First-principles data

At the r2SCAN level, a N-for-C substitution in rock-salt CHf (space group Fm-3m) (1 in 16) shows a lattice constant a of 4.627 Å, a mean distance from the doped site to its 6 nearest neighbours of 2.321 Å and a change in volume per atom of -0.435 %.

According to PET-OMat-S (machine-learned potential), Ga3Al2PSb2As2 (space group Cm) has a longitudinal speed of sound in a polycrystal of 4.803 km/s, a transverse speed of sound in a polycrystal of 2.802 km/s and an elastic Debye temperature of 314.5 K.

At the rSCAN level, a Ti-for-Nb substitution in C3NbTa2 (space group C2/m) (1 in 5) shows a density of states within about 0.4 eV of the Fermi level of 0.315 states/eV per atom.

According to r2SCAN, a neutral B interstitial in B2Mo3 (space group P4/mbm) (30-atom cell) has a largest shift of a host atom of 0.375 Å.

According to PBE, a Pt-for-Ni substitution in Co2Fe3Ni (space group P-3m1) (1 in 6) has a density of states within about 0.4 eV of the Fermi level of 1.020 states/eV per atom, a spin polarisation near the Fermi level of -70.66 %, a net spin moment of the cell of 74.77 μB and a largest spin moment on one atom of 2.803 μB.

At the PBEsol level, AuCuSn2 (space group P-6m2) shows a volume of 20.4 Å³/atom.

At the PBEsol level, the (11-20) surface of V2STe2 (space group P-6m2) (5.6 Å film) shows a mean distance to the nearest neighbour of 2.376 Å, a distance between the film's outermost nuclei of 4.267 Å and a shortest distance between two atoms of 2.126 Å.

At the RPBE level, an In-for-Cd substitution in zinc-blende CdSe (space group F-43m) (1 in 16) shows a calculated gap between filled and empty levels of 0.000 eV.

According to PBE+D3(BJ), a neutral vacant S site (site 2 of 3) in ordered ZrS1.5Se0.5 (space group P-3m1) (36-atom cell, from the pure elements) has a formation energy of 3.49 eV.

According to PBEsol, a neutral O vacancy (4-fold site) in Na2SiO3 (space group Cmc21) (36-atom cell) has a mean outward shift of the defect site's first shell of neighbours of -0.224 Å and a largest shift of a host atom of 0.308 Å.

At the r2SCAN level, the (100) surface of HInO2 (space group Pmn21) (6.7 Å film) shows a surface energy of 1.30 J/m2.

At the PBE level, the (010) surface of NbTi5 (space group Cm) (7.1 Å film) shows a work function of 3.31 eV.

At the PW91 level, the (110) surface of ordered Zr0.5Ti0.5O2 (space group C2/m) (7.3 Å film) shows an ionization potential of 7.20 eV.

At the HSE06@PBE level, vacancy-ordered double perovskite I6PtRb2 shows a calculated band gap of 1.12 eV. When it is measured, the band gap is 1.33 eV (powder).

At the r2SCAN level, a sheet of MoSeTe (space group P63mc) (2 layers) (remark: doubtful) shows an electron affinity of 5.01 eV.

At the PBE level, NbS3SeW (space group P3m1) (remark: doubtful) shows a density of states within about 0.4 eV of the Fermi level of 0.395 states/eV per atom.